{"compound": "SnSiO4", "space_group": "P2", "system": "-1.6% biaxial strain in the (100) plane", "method": "PBE+D3(BJ)", "volume per atom [Å³ per atom]": 13}
{"compound": "W2CuAl5", "space_group": "P4/mmm", "system": "-1.6% biaxial strain in the (110) plane", "method": "DFT-PBE", "volume per atom [Å³ per atom]": 14}
{"compound": "ScRh6C2Se2", "space_group": "Pm", "system": "+3% biaxial strain in the (010) plane", "method": "PET-MAD-S 1.6 (machine-learned potential)", "volume per atom [Å³ per atom]": 15}
{"compound": "Pb2PtMoCl12", "space_group": "C2/m", "method": "DFT-PBE", "volume per atom [Å³ per atom]": 32}
{"compound": "CoNi3Ge2Si2", "space_group": "Pm", "method": "DFT-PBEsol", "volume per atom [Å³ per atom]": 12}
{"compound": "HfMnO2S2", "space_group": "Cmmm", "system": "at 16 GPa", "method": "DFT-PBEsol", "volume per atom [Å³ per atom]": 13}
{"compound": "spinel CdIn2O4", "space_group": "Fd-3m", "system": "+0.8% biaxial strain in the (001) plane", "method": "SevenNet-l3i5 (machine-learned potential)", "volume per atom [Å³ per atom]": 15, "measured": "unstrained CdIn2O4 (Fd-3m): volume 13.75 Å³/atom (diffraction)"}
{"compound": "GaAlO3", "space_group": "R3c", "system": "+1% uniaxial strain along [1-100]", "method": "DFT-PBEsol", "volume per atom [Å³ per atom]": 9}
{"compound": "TiCu", "space_group": "R-3m", "method": "EAM (force field)", "remark": "doubtful: it relaxed to a cell whose proportions differ from the given one's by over 8%", "volume per atom [Å³ per atom]": 15, "measured": "TiCu (P4/mmm): volume 14.08 Å³/atom (diffraction)"}
{"compound": "PdTe2", "space_group": "P-3m1", "system": "+3.6% biaxial strain in the (0001) plane", "method": "DFT-r2SCAN", "volume per atom [Å³ per atom]": 26, "measured": "unstrained PdTe2 (P-3m1): volume 23.90 Å³/atom (113 K, diffraction)"}
{"compound": "La4Zr3O12", "space_group": "R-3", "system": "-0.8% biaxial strain in the (10-10) plane", "method": "PET-MAD-S 1.6 (machine-learned potential)", "volume per atom [Å³ per atom]": 14}
{"compound": "TaWMoRu", "space_group": "F-43m", "system": "+1% biaxial strain in the (001) plane", "method": "DFT-PBEsol", "volume per atom [Å³ per atom]": 16}